First-principles data

1. IrFeMn₂ in Fm3̄m: MACE-MPA-0 (machine-learned potential) volume per atom 13.0 Å³ per atom
2. GaAlHgTe₂Se₂ in P1: PBEsol volume per atom 28.5 Å³ per atom
3. SrGe₂Sb₂ in C2/m: SevenNet-0 (machine-learned potential) volume per atom 29.4 Å³ per atom
4. InGa2P3 in C2: HSE06 volume per atom 22.0 Å³ per atom
5. Mo₂CrWZr₂ in C2/m: PET-OMat-S (machine-learned potential) volume per atom 17.7 Å³ per atom
6. In5Cl3I2 in C2/m: HSE06 volume per atom 37.8 Å³ per atom
7. ZnPd₂Mg in Immm: r2SCAN volume per atom 14.7 Å³ per atom
8. Cu₂AgI₂Br₂ in Cmm2: r2SCAN volume per atom 29.7 Å³ per atom
9. β-SrCN2 in R-3m: PET-MAD-S 1.6 (machine-learned potential) volume per atom 17.3 Å³ per atom; vs experiment: volume = 17.12 Å³/atom (293 K, diffraction)
10. Sn₄Ag₆Ca₃Si₂ in C2/m: PET-MAD-S 1.6 (machine-learned potential) volume per atom 22.7 Å³ per atom
11. Au₂Pt₃ in C2/m: PET-OMAD-S (machine-learned potential) volume per atom 15.7 Å³ per atom
12. CrMo₃Nb₄ in P4/mmm: PBEsol volume per atom 15.9 Å³ per atom
13. H₂MnOCl₂ in Pnma: HSE06 volume per atom 16.5 Å³ per atom; vs experiment: volume = 16.02 Å³/atom (298 K, diffraction)
14. InPd₂Zr₃ in P4/mmm: r2SCAN+rVV10 volume per atom 19.5 Å³ per atom
15. Cd₂GeTe₄ in I4̄2m: HSE06 volume per atom 35.7 Å³ per atom
16. α-Nb₃Br₈: r2SCAN+D3(BJ) volume per atom 25.8 Å³ per atom; vs experiment: Nb3Br8 (R-3m): volume = 25.64 Å³/atom (diffraction)
17. La3PdSn3Ge2 in P-62m: PET-MAD-S 1.6 (machine-learned potential) volume per atom 25.3 Å³ per atom
18. Ga₄Co₃ in R3̄m: PET-OMat-S (machine-learned potential) volume per atom 13.2 Å³ per atom
19. BiBaBO₄ in C2/m: r2SCAN volume per atom 15.7 Å³ per atom
20. Ga₂WHf₂ in P4/mbm: r2SCAN volume per atom 17.4 Å³ per atom
21. Pt₂CoSc in P4/mmm: PBEsol volume per atom 14.5 Å³ per atom
22. Zn₂Be₂TeS₃ in Cm: PET-MAD-S 1.6 (machine-learned potential) volume per atom 18.9 Å³ per atom
23. HfTe₅ in Cm: LDA volume per atom 29.9 Å³ per atom; vs experiment: HfTe5 (Cmcm): volume = 32.95 Å³/atom (diffraction)
24. NiTiZr₂ in P4mm: r2SCAN volume per atom 18.1 Å³ per atom
25. SnZnRhRu in F4̄3m: PET-OMAD-S (machine-learned potential) volume per atom 14.7 Å³ per atom
26. AlPdY in Pnma: PBEsol volume per atom 19.3 Å³ per atom
27. Ba₄SiCl₄ in C2/m: HSE06 volume per atom 40.7 Å³ per atom
28. Zn2MgCdS3Se in Pm: WC volume per atom 22.1 Å³ per atom
29. BiPdCa in Pnma: PET-OMat-S (machine-learned potential) volume per atom 24.8 Å³ per atom
30. Al₂InN₃ in Pmn2₁: PBEsol volume per atom 11.9 Å³ per atom
31. Y₂Ge₃ in C2/m: PET-OMAD-S (machine-learned potential) volume per atom 21.1 Å³ per atom
32. Ga₆YLa₂ in R3̄m: SevenNet-0 (machine-learned potential) volume per atom 23.1 Å³ per atom